We ran MACE-MPA-0 (machine-learned potential) on Cu₃InO₆ (copper indium oxide) [No. 65] and found that its B0 is 143 GPa.
We ran Stillinger-Weber (force field) on Cd₂Zn₂S₃Se [No. 160] and found that its B0 is 71 GPa.
We ran PET-MAD-S 1.6 (machine-learned potential) on BiAsTe [No. 62] and found that its B0 is 22 GPa.
We ran DFT-PBEsol on Ti2CdI4 [C2/m] and found that its B0 is 14 GPa.
When rock-salt niobium carbide is calculated with DFT-PBEsol, the B0 is 322 GPa. As measured, NbC (Fm-3m) has a bulk modulus of 300 GPa (room-temperature experiment of Brown et al. 1966).
We ran DFT-PBEsol on HfZrIr₂Co₂Cd₂ [No. 115] and found that its B0 is 191 GPa.
We ran PET-MAD-S 1.6 (machine-learned potential) on K2SrZn2S4 [C2/m] and found that its B0 is 24 GPa.
When the Ti-Mn-Rh compound TiMnRh₂ [No. 123] is calculated with MACE-MPA-0 (machine-learned potential) (remark: not the ground state), the B0 is 192 GPa.